{"formula": "TiNbAlC", "sg": "P-3m1", "case": "+2.4% uniaxial strain along [1-100]", "xc": "PET-OMat-S (machine-learned potential)", "E_strained − E_unstrained [meV per atom]": 6.365, "applied uniaxial stress (σ > 0 for tension) [GPa]": 5.803}
{"formula": "TiZr2NbN4", "sg": "Cmmm", "xc": "DFT (PBEsol)", "ΔEf [eV atom⁻¹]": -1.74}
{"formula": "Y2Ge2O7", "sg": "C2/m", "case": "on the lattice of Y2Si2O7", "xc": "DFT (PBEsol)", "elastic Debye temperature θD [K]": 320.7}
{"formula": "MgZnSSe", "sg": "Pmm2", "case": "+1% uniaxial strain along [001]", "xc": "DFT (PBE)", "volume [Å3/atom]": 23.4}
{"formula": "TaWMo2C4", "sg": "P-6m2", "xc": "DFT (PBEsol)", "ΔEf [eV atom⁻¹]": -0.07}
{"formula": "RbLiTi4O8", "sg": "F-43m", "xc": "MACE-MPA-0 (machine-learned potential)", "compression modulus [GPa]": 135}
{"formula": "MoReS2Te2", "sg": "P-6m2", "xc": "rev-vdW-DF2", "volume [Å3/atom]": 21.6}
{"formula": "Fe3Si", "sg": "Fm-3m", "case": "on the lattice of Fe3Ga", "xc": "r2SCAN meta-GGA", "average DOS within approximately ±0.2 eV of the Fermi level [states/eV per atom]": 0.774, "mean magnitude of the group velocity on the Fermi surface [10⁵ m/s]": 3.847, "degree of spin polarisation around EF [%]": -48.85, "largest atomic spin magnetic moment [Bohr magnetons]": 2.636, "measured": "unstrained Fe3Si (DO3 ordered, Fm-3m): ordered moment = 1.35 μB (for Fe, polarized neutron diffraction)"}
{"formula": "SnGeBi2Te5", "sg": "Cm", "xc": "PET-MAD-S 1.6 (machine-learned potential)", "ΔEf [eV atom⁻¹]": -0.18}
{"formula": "Cs2LiScCl6", "sg": "R-3m", "xc": "r2SCAN meta-GGA", "calculated min. direct gap [eV]": 4.294}
{"formula": "orthorhombic GeS", "case": "+3% biaxial strain in the (100) plane", "xc": "rev-vdW-DF2", "lattice constant a [Å]": 10.42, "cell parameter along the b axis [Å]": 3.796, "lattice parameter c [Å]": 4.405, "calculated density [g/cm³]": 3.992, "average nearest-neighbor distance [Å]": 2.455, "shortest bond length from Ge to its first coordination sphere [Å]": 2.455, "measured": "GeS (Pnma): a = 10.47, b = 3.64, c = 4.3 Å (295 K, on the paper's own axes); unstrained GeS (orthorhombic, Pnma): density = 4.24 g/cm³ (single crystal, calculated from X-ray cell)"}
{"formula": "GeSi2N4", "sg": "R3m", "xc": "GFN1-xTB (tight binding)", "remark": "doubtful", "directionally averaged hole effective mass (harmonic mean) [m_0]": 3.006}
{"formula": "GdScSi4", "sg": "I-4m2", "xc": "MACE-MPA-0 (machine-learned potential)", "compression modulus [GPa]": 85}
{"formula": "ZrVN2", "sg": "P-3m1", "xc": "DFT (PBE)", "net magnetic moment μ [μB per atom]": 0.28}
{"formula": "SiGe7", "sg": "Cm", "case": "at 4 GPa", "xc": "PET-OMAD-S (machine-learned potential)", "volume [Å3/atom]": 21.2}
{"formula": "Pb3Hg2Te5", "sg": "C2/m", "case": "+2.4% biaxial strain in the (100) plane, other dimensions held", "xc": "DFT (PBE)", "average DOS within approximately ±0.2 eV of the Fermi level [states/eV per atom]": 0.264}
{"formula": "ZrCl2", "case": "sheet", "xc": "DFT (PBEsol)", "ΔEf [eV atom⁻¹]": -1.76}
{"formula": "MgCd2S3", "sg": "P63mc", "case": "-1% biaxial strain in the (10-10) plane", "xc": "DFT (PBE)", "calculated min. direct gap [eV]": 1.596}
{"formula": "CdHgSSe", "sg": "P3m1", "xc": "DFT (PBEsol)", "C44 [GPa]": 12.32, "VRH Poisson's ratio": 0.377, "longitudinal sound velocity vl (polycrystalline) [km/s]": 3.387, "transverse sound velocity vt of the polycrystalline aggregate [km/s]": 1.505, "elastic Debye temperature θD [K]": 168.8}
{"formula": "HfZrS2Se2", "sg": "P1", "case": "P1 order with 67% unlike pairs", "xc": "r2SCAN meta-GGA", "energy relative to the C2 ordering with 67% unlike pairs [meV per atom]": 0.244}
{"formula": "BaZrS2", "sg": "R-3m", "case": "+0.75% uniaxial strain along [1-100]", "xc": "SevenNet-l3i5 (machine-learned potential)", "volume [Å3/atom]": 23.6}
{"formula": "LaCrGe3", "sg": "P6_3/mmc", "case": "+1.5% uniaxial strain along [11-20]", "xc": "DFT (PBEsol)", "average DOS within approximately ±0.2 eV of the Fermi level [states/eV per atom]": 0.385, "degree of spin polarisation around EF [%]": -40.21, "largest atomic spin magnetic moment [Bohr magnetons]": 1.490, "measured": "unstrained LaCrGe3 (hexagonal perovskite, P63/mmc): ordered moment = 1.4 μB (for Cr, 5 K, neutron powder diffraction)"}
{"formula": "BaSrHf2O6", "sg": "R3m", "xc": "r2SCAN meta-GGA", "remark": "doubtful", "volume [Å3/atom]": 14.3}
{"formula": "In5GaAs6", "sg": "P-4m2", "case": "at 0.5 GPa", "xc": "DFT (PBEsol)", "volume [Å3/atom]": 27.1}
{"formula": "Pb2SnTiO6", "sg": "P4mm", "xc": "DFT (PBEsol)", "directionally averaged hole effective mass (harmonic mean) [m_0]": 0.658}
{"formula": "Cs3LuI3Br3", "sg": "R3m", "case": "at 1 GPa", "xc": "RPBE+D3", "calculated min. direct gap [eV]": 4.035}
{"formula": "AgHg2GaO4", "sg": "P2/m", "xc": "DFT (PBEsol)", "average distance from the Hg site to its 6 nearest neighbors [Å]": 2.659}
{"formula": "rock-salt InN", "sg": "Fm-3m", "case": "+0.75% uniaxial strain along [001]", "xc": "MACE-MPA-0 (machine-learned potential)", "volume [Å3/atom]": 13.0, "measured": "unstrained InN (P63mc): volume = 15.39 Å³/atom (diffraction)"}
{"formula": "Cs2SnBr3I3", "sg": "Fmm2", "case": "+1.5% shear strain between [001] and [010]", "xc": "DFT (PBEsol)", "calculated min. direct gap [eV]": 0.266, "measured": "unstrained Cs2SnBr3I3 (cubic, Fm-3m): band gap = 1.43 eV"}
{"formula": "LuGaSb", "sg": "Imma", "xc": "MACE-MPA-0 (machine-learned potential)", "remark": "doubtful: it relaxed to a cell whose proportions differ from the given one's by over 8%", "ΔEf [eV atom⁻¹]": -0.37}
{"formula": "Y3Fe4Zn4", "sg": "I-43m", "xc": "DFT (PBE)", "lattice constant a [Å]": 7.423}
{"formula": "CdZnSSe", "sg": "Pmm2", "xc": "Stillinger-Weber (force field)", "volume [Å3/atom]": 23.7}